Computed values

Q: What does r²SCAN+D3(BJ)-ATM give for tetragonal BaSrTi2N4 [#82]?
A: The mean high-frequency relative permittivity is 6.676, the isotropically averaged refractive index n(λ → ∞) is 2.584 and the optical birefringence (extraordinary minus ordinary) is -0.123.

Task: estimate the r²SCAN result for monoclinic CaBiF5 [#15].
Answer: mean high-frequency relative permittivity 2.878 and isotropically averaged refractive index n(λ → ∞) 1.697

Q: What does GGA-PBEsol give for monoclinic SrPbHf2S2O4 [#8]?
A: The mean high-frequency relative permittivity is 6.750 and the isotropically averaged refractive index n(λ → ∞) is 2.598.

Task: estimate the r²SCAN result for monoclinic Mg3Te2S [#9].
Answer: mean high-frequency relative permittivity 4.699 and isotropically averaged refractive index n(λ → ∞) 2.168

Task: estimate the GGA-PBEsol result for orthorhombic K2Li2ZrTe4 [#21].
Answer: mean high-frequency relative permittivity 5.307 and isotropically averaged refractive index n(λ → ∞) 2.304

Q: What does LDA give for Ruddlesden-Popper Sr2TiO4 [I4/mmm] (+4.5% shear strain between [100] and [001])?
A: The mean high-frequency relative permittivity is 5.080 and the isotropically averaged refractive index n(λ → ∞) is 2.254.
In experiments on unstrained Sr2TiO4 (I4/mmm), the electronic permittivity is 4.5 (powder, infrared reflectivity fit).

Task: estimate the GGA-PBEsol result for cubic CaMg7Se8 [#216].
Answer: mean high-frequency relative permittivity 4.678, lattice thermal conductivity (κxx + κyy + κzz)/3 at 300 K 5.035 W/(m K), directionally averaged lattice thermal conductivity at 300 K without isotope scattering 5.205 W/(m K), isotropically averaged refractive index n(λ → ∞) 2.163 and optical birefringence (extraordinary minus ordinary) 0.000

Q: What does GGA-PBEsol give for tetragonal KGaTe2 [#140] (remark: doubtful)?
A: The mean high-frequency relative permittivity is 8.218 and the isotropically averaged refractive index n(λ → ∞) is 2.867.

Q: What does r²SCAN give for monoclinic RbCsAgAu3P2 [#8] (remark: doubtful)?
A: The mean high-frequency relative permittivity is 7.810 and the isotropically averaged refractive index n(λ → ∞) is 2.795.

Q: What does r²SCAN+D3(BJ)-ATM give for tetragonal Na2ZnSiS4 [#82]?
A: The mean high-frequency relative permittivity is 4.099, the isotropically averaged refractive index n(λ → ∞) is 2.025 and the optical birefringence (extraordinary minus ordinary) is -0.005.

Q: What does GGA-PBEsol give for orthorhombic BaO2 [#71]?
A: The mean high-frequency relative permittivity is 3.529 and the isotropically averaged refractive index n(λ → ∞) is 1.878.
Measurements on BaO2 (I4/mmm) find a refractive index of 1.85 (at 589 nm, greatest principal value).

Q: What does GGA-PBEsol give for CuAlSeTe [Cc] (remark: doubtful)?
A: The mean high-frequency relative permittivity is 9.431 and the isotropically averaged refractive index n(λ → ∞) is 3.071.

Q: What does r²SCAN give for rhombohedral Ba2SrH3O3Br3 [#146]?
A: The mean high-frequency relative permittivity is 3.029, the isotropically averaged refractive index n(λ → ∞) is 1.740 and the optical birefringence (extraordinary minus ordinary) is -0.044.

Task: estimate the r²SCAN result for monoclinic ordered Mg0.5Cd0.5Te [#6].
Answer: mean high-frequency relative permittivity 5.809 and isotropically averaged refractive index n(λ → ∞) 2.410

Task: estimate the GGA-PBEsol result for orthorhombic Hf4N4SO [#65].
Answer: mean high-frequency relative permittivity 6.079 and isotropically averaged refractive index n(λ → ∞) 2.466

Task: estimate the r²SCAN result for trigonal TiAs2O6F2 [#147].
Answer: mean high-frequency relative permittivity 3.207, isotropically averaged refractive index n(λ → ∞) 1.791 and optical birefringence (extraordinary minus ordinary) -0.253